Computed values

CrAu4 (space group I4/m, no. 87), FM ordering
functional: DFT (PBE)
density of electronic states g(E) within roughly 0.4 eV on either side of the Fermi level: 0.540 states/eV per atom
spin polarization near the Fermi level: 37.40 %
largest local magnetic moment (spin contribution): 3.548 μB
experiment: CrAu4 (Au4X structure, I4/m): ordered moment 3.2 μB (for Cr, literature magnetic measurement)

Ge8Se3Te5 (space group Cm), +1.5% biaxial strain in the (001) plane
functional: DFT (PBEsol)
volume per atom: 25 Å³/atom

ScCdInO4 (space group Imma), +3% uniaxial strain along [100]
functional: DFT (PBE)
me*: 0.25 m_e

Ge2N2O (space group Cmc21)
functional: MACE-MPA-0 (machine-learned potential)
GH: 50.52 GPa
Hill Young's modulus EH: 125.6 GPa
Poisson's ratio (Voigt–Reuss–Hill average): 0.243
polycrystalline P-wave velocity: 5.787 km s⁻¹
aggregate shear-wave velocity VS: 3.373 km s⁻¹
Debye temperature from elastic constants: 460.5 K

ordered Hf1.5Zr0.5N (space group Amm2, no. 38), (100) plane strained biaxially by +1.5%
functional: SevenNet-l3i5 (machine-learned potential)
volume per atom: 16 Å³/atom

awaruite (Ni3Fe)
functional: DFT (PBEsol)
Debye temperature from elastic constants: 528.4 K
experiment: Ni3Fe (phase not stated): Debye temperature 400 K (calorimetric, approximate value, specific heat)

In2GaP3 (space group Cc, no. 9)
functional: DFT (PBE)
me*: 0.06 m_e

ordered ZnSe0.75Te0.25 (space group Cm, no. 8)
functional: DFT (PBEsol)
heat of formation: -0.6 eV atom⁻¹

TiCoIrAl (space group P4mm, no. 99)
functional: DFT (PBE)
heat of formation: -0.7 eV atom⁻¹

ordered In0.5Ga0.5Te (space group R3m, no. 160)
functional: PET-OMAD-S+D3(BJ) (machine-learned potential)
bulk modulus: 31 GPa

AgInAsCl (space group R3m, no. 160)
functional: MACE-MPA-0 (machine-learned potential)
lowest zone-center optical phonon frequency (negative if imaginary): 21.48 cm-1

GeSi3 (space group P3m1), -0.8% uniaxial strain along [0001]
functional: GFN1-xTB (tight binding)
volume per atom: 22 Å³/atom

wurtzite germanium carbide (space group P6_3mc, no. 186)
functional: DFT (PBE)
relative energy E_rel (reference: Cm structure): -341.4 meV per atom

AuAgPb2 (space group Fm-3m, no. 225)
functional: DFT (PBE)
density of electronic states g(E) within roughly 0.2 eV on either side of the Fermi level: 0.410 states/eV per atom
mean Fermi velocity ⟨vF⟩: 8.559 10⁵ m/s
GH: 6.34 GPa
Hill Young's modulus EH: 18.35 GPa
elastic stiffness c11: 60.94 GPa
elastic stiffness c12: 56.24 GPa

SnMgO2 (space group Cm)
functional: PBE+D3(BJ)
volume per atom: 17 Å³/atom

cadmium sulphide (space group P6_3mc, no. 186), same cell size and shape as CdSe
functional: DFT (PBE)
average nearest-neighbour interatomic distance: 2.675 angstrom
average of the 4 shortest interatomic distances from the S site: 2.679 angstrom

germanium selenide, atomically thin sheet, +0.75% uniaxial strain along the shortest lattice vector
functional: HSE06 hybrid DFT
calculated VBM–CBM gap: 1.3 eV

HfVO4 (space group I-4m2, no. 119), initially of Imm2 symmetry
functional: MACE-MPA-0 (machine-learned potential)
relative energy E_rel (reference: I-4m2 structure): 0.00 meV per atom

WSeTe (space group P63mc), -1.5% biaxial strain in the (0001) plane
functional: PBE+D3(BJ)
remark: without LO-TO splitting
ω_max(Γ): 283 cm-1

Ag2Cu3Al5 (space group C2/m, no. 12), [001], [010] shear strain component = +6.75%
functional: PET-OMAD-S (machine-learned potential)
E(ε) − E(0): 11.08 meV per atom
tangential stress: 3.435 GPa

Cd3Be3S5Se (space group P3m1, no. 156), [0001] axis strained by +2%, remaining dimensions unchanged
functional: DFT (PBEsol)
me*: 0.22 m_e

Ca5As3H (space group P6_3/mcm, no. 193), (0001) plane strained biaxially by -2%
functional: DFT (PBEsol)
volume per atom: 22 Å³/atom

MgZnSe2 (space group P3m1), +1.6% biaxial strain in the (0001) plane
functional: MS2
calculated VBM–CBM gap: 2.0 eV

potassium chromite (space group C2/m, no. 12), (100) plane strained biaxially by -1%
functional: PET-OMat-S (machine-learned potential)
volume per atom: 12 Å³/atom
experiment: unstrained KCrO2 (R-3m): volume 11.97 Å³/atom (diffraction)

MnAu (space group Pm-3m)
functional: PET-OMat-S (machine-learned potential)
remark: not the ground state
volume per atom: 17 Å³/atom

In2GaAs3 (space group Imm2, no. 44), (001) plane strained biaxially by -1%
functional: SevenNet-l3i5 (machine-learned potential)
lowest zone-center optical phonon frequency (negative if imaginary): 56.36 cm-1

corundum-type In2O3 (space group R-3c)
functional: DFT (PBEsol)
remark: doubtful: two programs disagree under PBEsol
directional harmonic mean hole mass ⟨1/mh*⟩⁻¹: 1.607 m_e

ordered W0.75Mo0.25Se2 (space group Imm2, no. 44), (001) plane strained biaxially by +1%
functional: PBE+D3(BJ)
longest Se bond length in the first coordination shell: 2.542 angstrom
(001) out-of-plane strain: -0.253 %

cinnabar-type HgSe (space group P3221), +0.5% biaxial strain in the (0001) plane
functional: PBE+D3(BJ)
(0001) out-of-plane strain: -0.421 %

α-Zr (space group P63/mmc), -3% biaxial strain in the (10-10) plane
functional: EAM (force field)
E(ε) − E(0): 20.34 meV per atom
average of the two in-plane principal stresses (tension taken as positive): -4.733 GPa

Mg3SeTe2 (space group C2/m, no. 12)
functional: r2SCAN meta-GGA
heat of formation: -1.1 eV atom⁻¹

Ca3CTe (space group Pm-3m, no. 221)
functional: PET-MAD-S 1.6 (machine-learned potential)
lowest zone-center optical phonon frequency (negative if imaginary): 87.24 cm-1